With DFT-LDA, we obtain for Sr2TaSnO6 [P4/mmm] (under 2.5 GPa pressure) a density of states within about 0.2 eV of the Fermi energy of 0.151 states/eV per atom. Calculations on corundum-type Ga2O3 (+2% [0001] uniaxial strain) with GGA-PBEsol yield an average volume per atom of 9.8 Å³/atom. As measured, unstrained Ga2O3 (C2/m) has a volume of 10.44 Å³/atom (273 K, diffraction). With GGA-PBE, we obtain for C [Fd-3m] a Hill-averaged shear modulus GH of 517.9 GPa, a Young's modulus (Voigt–Reuss–Hill average) of 1113 GPa, an elastic tensor component C11 of 1050 GPa, an elastic tensor component C12 of 128.2 GPa and an elastic tensor component C44 of 559.6 GPa. Measurements on C (Fd-3m) find a shear modulus of 520 GPa (diamond), a Young's modulus of 1000 GPa (diamond), a C11 of 1079 GPa (diamond, single crystal, 298 K, adiabatic), a C12 of 125 GPa (diamond, 300 K) and a C44 of 576 GPa (diamond, single crystal, 298 K, adiabatic). With HSE, we obtain for ScAl2N3 [P3m1] a computed lowest direct bandgap of 4.306 eV. With PET-OMat-S (machine-learned potential), we obtain for Ba2VRuO6 [P4/mmm] an average volume per atom of 13.0 Å³/atom. With GGA-PBEsol, we obtain for YTaO4 [P-4m2] (remark: without LO-TO splitting) a highest-frequency Γ mode without LO–TO splitting of 664 cm⁻¹. Measurements on YTaO4 (C2/c) find a highest zone-centre phonon of 825 cm⁻¹ (powder, Raman at room temperature). Calculations on InAl2GaN3Sb [P1] with r²SCAN yield a density of states within about 0.4 eV of the Fermi energy of 0.129 states/eV per atom. Calculations on KI [P63/mmc] (at 3 GPa) with PBE+D3(BJ) yield a computed band gap of 4.24 eV. Measurements on KI (B1 (NaCl-type), Fm-3m) at ambient pressure find a band gap of 6.2 eV. Calculations on TiMo3N4 [P2/m] with PET-MAD-S 1.6 (machine-learned potential) yield a Hill-averaged shear modulus GH of 167.9 GPa, a Young's modulus (Voigt–Reuss–Hill average) of 416.2 GPa, a Hill-averaged Poisson ratio of 0.240, a longitudinal wave speed cL in a polycrystal of 7.749 km/s, a transverse wave speed cT in a polycrystalline solid of 4.533 km/s and a θD^el of 695.7 K. With PET-OMat-S+D3(BJ) (machine-learned potential), we obtain for GaAl4As5 [R3m] a Hill-averaged shear modulus GH of 40.03 GPa and a Young's modulus (Voigt–Reuss–Hill average) of 101.3 GPa. With GGA-PBE, we obtain for CsCaBr3 [Pm-3m] (on the lattice of CsPbBr3) an average nearest-neighbor distance of 3.254 Å and an average of the 6 shortest interatomic distances from the Ca site of 3.005 Å. With r2SCAN0, we obtain for In2GaAs3 [P3m1] a computed lowest direct bandgap of 1.167 eV. Calculations on MnZnTe2 [P-4m2] with MACE-MPA-0 (machine-learned potential) yield an E_form of -0.32 eV/atom. Calculations on Hf3ZrO8 [P-4m2] (+1.5% (100) biaxial strain, out-of-plane dimension fixed) with GGA-PBEsol yield a strain-induced change in total energy of 5.697 meV atom⁻¹ and a direction-averaged in-plane stress σip (positive for tension) of 5.885 GPa. With GGA-PBE, we obtain for Ag2CuSn [Fm-3m] a density of states within about 0.2 eV of the Fermi energy of 0.224 states/eV per atom, a Fermi velocity averaged over the Fermi surface of 11.59 10⁵ m/s, an elastic tensor component C11 of 74.62 GPa, an elastic tensor component C12 of 85.64 GPa, an elastic tensor component C44 of 32.74 GPa and a direction-averaged ωp of 6.597 eV. With GW (G0W0 from PBE), we obtain for rock-salt ZnO [Fm-3m] (+1.5% equibiaxial strain in (001)) a computed band gap of 1.82 eV. Measurements on unstrained ZnO (phase not stated) find a band gap of 3.2 eV (near room temperature). Calculations on WMoCo5Ir [Amm2] with SCAN yield a density of states within about 0.2 eV of the Fermi energy of 0.504 states/eV per atom, a degree of spin polarisation around EF of 13.24 % and a largest single-site spin moment (m_max) of 1.157 Bohr magnetons. With SevenNet-0+D3(BJ) (machine-learned potential), we obtain for CsRbSn2Cl6 [P4/mmm] (under 4 GPa pressure) an average volume per atom of 29.6 Å³/atom. With RPBE, we obtain for CaSO4 [F-43m] (+1% uniaxial strain along [111]) (remark: doubtful) a hole effective mass (harmonic mean over directions) of 4.209 mₑ. With GGA-PBE, we obtain for BN [F-43m] (-2.4% biaxial strain in the (001) plane, other dimensions held) an average nearest-neighbor distance of 1.544 Å, a shortest N nearest-neighbour distance of 1.544 Å and a maximum distance from N to its first-shell neighbors of 1.544 Å. With PBE+D3(BJ), we obtain for WReS2Te2 [P-6m2] an average volume per atom of 20.7 Å³/atom. Calculations on LaBiAl2O6 [I-42m] (-1.5% uniaxial strain along [001]) with GGA-PBEsol yield an average electron effective mass of 0.29 mₑ. Calculations on a freestanding sheet of Bi4Te3Se3 with r2SCAN+D3(BJ) yield an ionisation energy of 5.88 eV. Calculations on SmScIr4 [F-43m] with GGA-PBEsol yield an average volume per atom of 17.2 Å³/atom.